PBEsol predicts that a neutral Cu vacancy (site 4 of 5) in AuCu5Sn3Bi3 (space group P3m1) (36-atom cell, from the pure elements) has an E_f of 0.42 eV.

r2SCAN gives Sr4Hf2Ti2O11 (space group Pm, #6) a cell volume per atom of 13.5 Å³/atom.

r2SCAN gives the (0001) surface of NiGeO3 (space group R-3) (4.5 Å film) an EA of 3.51 eV.

r2SCAN gives the (010) surface of HfIn2 (space group Cmmm) (13.5 Å film) a DOS within ~0.2 eV of EF of 0.359 states/eV per atom.

r2SCAN predicts that a (001)-oriented CaIrGa4 surface (space group Pmma, #51) (6.9 Å thick film) has a work function Φ of 3.45 eV.

r2SCAN predicts that a film, in (100) orientation, of MgNi2Si2 (film thickness ~11 Å, plane indexed on the ordered lattice, Sc replacing the outermost Mg atoms) has a DOS within ~0.2 eV of EF of 0.505 states/eV per atom.

LDA predicts that a (100)-oriented CuGaAl surface (space group P4/nmm, #129) (4.1 Å thick film) has a work function Φ of 4.68 eV.

PBEsol gives the (101) surface of Mg2Y3 (space group P4/mmm) (10.9 Å film) a calculated bandgap of 0.00 eV.

r²SCAN-L gives neutral nitrogen at an interstitial site in Pt2SnBi (space group P-6m2, #187) (32-atom supercell, referenced to the pure elements) (remark: doubtful: it includes the strain energy of another functional's geometry) an E_f of 2.89 eV.

optB88-vdW gives a neutral silver-site vacancy (site 2 of 3) in Ba2Ag4InSn3 (space group P-4m2, #115) (supercell size: 30 atoms) a DOS within ~0.4 eV of EF of 0.545 states/eV per atom.

MACE-MPA-0 (machine-learned potential) predicts that a (110)-oriented Nb8Au surface (space group I4/mmm, #139) (13.7 Å thick film) has an E_surf of 2.30 J/m².

PBEsol gives the (100) surface of MgMnGe (space group P4/nmm) (9.6 Å film) a work function Φ of 4.33 eV.

PBEsol predicts that BaYAg2 (space group P4/mmm) has a C13 of 31.14 GPa, a C33 of 76.84 GPa, a C44 of 18.52 GPa, a Poisson's ratio from the Hill-averaged bulk and shear moduli of 0.304, a longitudinal acoustic velocity (polycrystalline average) of 3.244 km/s and a S-wave velocity of the polycrystalline material of 1.723 km/s.

PBEsol predicts that a (11-20)-oriented Mg2SeTe surface (space group P3m1, #156) (6.6 Å thick film) has an ionisation energy of 5.83 eV.

r2SCAN gives vacancy-ordered double perovskite Cs2TeCl6 (space group Fm-3m, #225) a cell volume per atom of 32.6 Å³/atom. In experiments on it, the volume is 31.65 Å³/atom (diffraction).

SOGGA gives La3Ni4In2 (space group C2/m) (remark: doubtful: the average over energy may be far from the value at the Fermi level itself, and can even change the other way) a DOS within ~0.4 eV of EF of 0.789 states/eV per atom.

PBEsol gives Mg2Y4MnCrB2 (space group I4/mmm, #139) a formation enthalpy of 0.01 eV per atom.

PET-MAD-S 1.6 (machine-learned potential) predicts that hafnium on the calcium site in CaAgGe2 (space group Pnma, #62) (1-in-8 replacement) has an energy of substitution of 2.15 eV.

PET-OMAD-S (machine-learned potential) predicts that ScAgTiSeS3 (space group C2/m, #12) has a S-wave velocity of the polycrystalline material of 2.189 km/s and a Debye temperature from elastic wave velocities of 268.7 K.

PET-MAD-S 1.6 (machine-learned potential) gives HfMoN2 (space group P-6m2, #187) a bulk modulus B0 of 204 GPa.

optPBE-vdW gives a (100)-oriented CdZn4O5 surface (space group I-4, #82) (7.3 Å thick film) a calculated bandgap of 0.90 eV.

PBEsol gives Sr2ZnPBi (space group Cmc21) a bulk modulus B0 of 41 GPa.

r²SCAN+D3(BJ) predicts that RhCu3Al6 (space group P3m1) has a DOS within ~0.2 eV of EF of 0.163 states/eV per atom.

PBEsol predicts that sulfur on the germanium site in FeSi-type RuGe (1-in-16 replacement) (remark: doubtful: the moment doesn't fit the electron count, so bands are partly filled on this k-mesh) has a net μ_spin per cell of 1.532 μB and a largest atomic spin magnetic moment of 0.121 μB.